Calculated properties

zircon-type cerium vanadate, (100)-plane biaxial strain: +1.6% by r2SCAN meta-GGA (remark: doubtful) -> density of states within about 0.4 eV of the Fermi level 0.588 states/eV per atom, spin polarisation near the Fermi level 88.77 %
CoNi$_3$Si$_8$ in C2/m, (100)-plane biaxial strain: +2% by vdW-DF-C09 -> density of states within about 0.4 eV of the Fermi level 0.230 states/eV per atom, energy relative to the unstrained cell 9.797 meV/atom, mean in-plane stress, positive in tension 5.795 GPa
Al$_3$B$_3$N$_4$As$_2$ in P3m1 by rev-vdW-DF2 -> density of states within about 0.4 eV of the Fermi level 0.127 states/eV per atom
W$_2$NCl$_8$ in P$\bar{1}$, (001)-plane biaxial strain: +1% by GGA-PBE (remark: doubtful) -> density of states within about 0.4 eV of the Fermi level 0.413 states/eV per atom
Ti2Pt3Se10 in P-3m1 by vdW-DF-C09 -> density of states within about 0.4 eV of the Fermi level 0.299 states/eV per atom
cubic CuIr$_2$S$_4$ by DFT-LDA (remark: doubtful) -> density of states within about 0.4 eV of the Fermi level 0.458 states/eV per atom
Si$_3$C in P3m1, at 3 gigapascals by GGA-PBEsol -> density of states within about 0.4 eV of the Fermi level 0.263 states/eV per atom
LiScN2Cl2 in P21/c by GGA-PBEsol -> density of states within about 0.4 eV of the Fermi level 0.350 states/eV per atom
Pt$_8$GeSi$_3$ in P2/m, (001)-plane biaxial strain: +0.5% by DFT-LDA -> density of states within about 0.4 eV of the Fermi level 0.267 states/eV per atom
RuCuAl$_2$ in Cmmm by DFT-LDA -> density of states within about 0.4 eV of the Fermi level 0.526 states/eV per atom
RuIr$_3$O$_8$ in C2/m, strained +4.5% in shear between [001] and [100] by GGA-PBE -> density of states within about 0.4 eV of the Fermi level 0.472 states/eV per atom
ScFe6Ge6 in P6/mmm, +2.25% shear strain between [1-100] and [11-20] by GGA-PBE -> density of states within about 0.4 eV of the Fermi level 0.794 states/eV per atom, spin polarisation near the Fermi level -22.08 %, largest spin moment on one atom 1.899 μB, energy relative to the unstrained cell 1.664 meV/atom, shear stress 1.688 GPa; vs measured: unstrained ScFe6Ge6 (P6/mmm): ordered moment 1.52 μB (for Fe, 2 K, powder neutron diffraction)
CoNiSi$_4$ in R$\bar{3}$m, ε$_{biax}$ = -2.4% in the (0001) plane, all other strains zero by GGA-PBEsol -> density of states within about 0.4 eV of the Fermi level 0.177 states/eV per atom, energy relative to the unstrained cell 21.89 meV/atom, mean in-plane stress, positive in tension -12.00 GPa
TaW2MoSe8 in Pmm2, +2% biaxial strain in the (010) plane, other dimensions held by GFN1-xTB (tight binding) -> density of states within about 0.4 eV of the Fermi level 0.289 states/eV per atom, energy relative to the unstrained cell 8.577 meV/atom, mean in-plane stress, positive in tension 3.520 GPa
CuIn$_2$Al$_3$O$_8$ in Cm by r2SCAN meta-GGA (remark: doubtful) -> density of states within about 0.4 eV of the Fermi level 0.095 states/eV per atom
Cu6SbAsS8 in Pm, -1.2% biaxial strain in the (100) plane by GGA-PBE -> density of states within about 0.4 eV of the Fermi level 0.292 states/eV per atom, energy relative to the unstrained cell 2.633 meV/atom, mean in-plane stress, positive in tension -1.724 GPa
Hf$_2$ZrCN$_2$ in C2 by r2SCAN+rVV10 -> density of states within about 0.4 eV of the Fermi level 0.254 states/eV per atom
W2MoVS8 in Pmm2 by vdW-DF-cx -> density of states within about 0.4 eV of the Fermi level 0.237 states/eV per atom
HfZrTa$_2$Te$_8$ in P2/m, -2.4% uniaxial strain parallel to [010] by DFT-LDA -> density of states within about 0.4 eV of the Fermi level 0.475 states/eV per atom
W$_3$Mo$_5$N$_8$ in P$\bar{6}$m2, at 2 gigapascals by r2SCAN meta-GGA -> density of states within about 0.4 eV of the Fermi level 0.360 states/eV per atom
Ta$_2$WCo$_9$ in R3m, -0.75% uniaxial strain parallel to [0001] by GGA-PBE -> density of states within about 0.4 eV of the Fermi level 0.933 states/eV per atom
Ge$_6$SiC$_5$ in Cm, at 4 gigapascals by GGA-PBEsol -> density of states within about 0.4 eV of the Fermi level 0.199 states/eV per atom
iron distannide in Fmmm, -1% uniaxial strain parallel to [001] by GGA-PBE -> density of states within about 0.4 eV of the Fermi level 0.535 states/eV per atom, largest spin moment on one atom 1.849 μB, energy relative to the unstrained cell 1.003 meV/atom, uniaxial stress, positive in tension -1.744 GPa; vs measured: unstrained FeSn2 (tetragonal, I4/mcm): ordered moment 1.6 μB (for Fe, neutron diffraction)
Ge3Bi2Te6 in R3m, +0.5% biaxial strain in the (0001) plane by r2SCAN+rVV10 -> density of states within about 0.4 eV of the Fermi level 0.241 states/eV per atom, energy relative to the unstrained cell 0.311 meV/atom, mean in-plane stress, positive in tension 0.347 GPa